DFT results

WC+SOC gives PdTe₂ (palladium telluride) [P3̄m1] (at 3 GPa) a density of electronic states g(E) within roughly 0.2 eV on either side of the Fermi level of 0.484 states/eV per atom and a mean Fermi velocity ⟨v_F⟩ of 6.742 10⁵ m/s.
DFT (PBE) gives alpha-GeTe [R3m] (-1% biaxial strain in the (0001) plane) a V/N of 28 Å^3/atom. In experiments on unstrained GeTe (Fm-3m), the volume is 27.27 Å³/atom (diffraction).
DFT-LDA predicts that HfPtSi [F-43m] (remark: without LO-TO splitting) has a highest optical phonon frequency at Γ of 268 cm⁻¹.
DFT (PBEsol) predicts that zinc-blende ZnS [F4̄3m] (+0.75% [111] uniaxial strain) has a V/N of 19 Å^3/atom. Measurements on unstrained ZnS (F-43m) find a volume of 19.78 Å³/atom (diffraction).
HSE06@PBE predicts that hexagonal CdS has a calculated band-gap energy of 2.1 eV. In the lab, it shows a band gap of 2.44 eV (hexagonal (wurtzite), powder, UV-Vis diffuse reflectance).
r2SCAN meta-GGA predicts that rock-salt TiC [Fm3̄m] has a density of electronic states g(E) within roughly 0.4 eV on either side of the Fermi level of 0.140 states/eV per atom, a free-carrier plasma energy averaged over all directions of 3.808 eV and an orientationally averaged ρλ figure of merit of 23.39 10⁻¹⁶ Ω m².
SCAN predicts that the Hf-Ti-Ni-Sn compound HfTi₃Ni₄Sn₄ [P4̄3m] (remark: doubtful: it includes the strain energy of another functional's geometry) has an enthalpy of formation of -0.7 eV per atom.
vdW-DF-C09 gives fluorite-type AuGa₂ (biaxially strained by -1.5% in the (001) plane) (remark: doubtful) a strain energy per atom of 1.783 meV/atom.
DFT (PBEsol) gives ordered Mg₀.₅Zn₀.₅Se [R3̄m] (under +1.12% shear between [112̄0] and [0001]) (remark: doubtful: the gap is so narrow that the bands may be inverted) a directionally averaged hole effective mass (harmonic mean) of 0.543 m_e.
DFT (PBE) predicts that CaMg₂N₂ (calcium magnesium nitride) [P3̄m1] has a CBM effective mass of 0.21 m_e.
DFT (PBEsol) predicts that zinc-blende ZnSe [F-43m] has a G_H of 28.72 GPa, an E_VRH of 75.24 GPa, a c11 of 89.65 GPa, a c12 of 54.09 GPa and a c44 of 39.61 GPa. Experiment gives it a shear modulus of 28.9 GPa (polycrystal, ultrasonic pulse-echo overlap), a Young's modulus of 67.2 GPa (polycrystal, 298 K, chemical vapour deposited), a C11 of 90.09 GPa (single crystal, 298 K), a C12 of 49.8 GPa (298 K) and a C44 of 44.1 GPa (298 K).
PET-OMat-S (machine-learned potential) predicts that Pt2Ga3 [P-3m1] has a V/N of 17 Å^3/atom. In experiments on Pt2Ga3 (P-3m1), the volume is 15.95 Å³/atom (diffraction).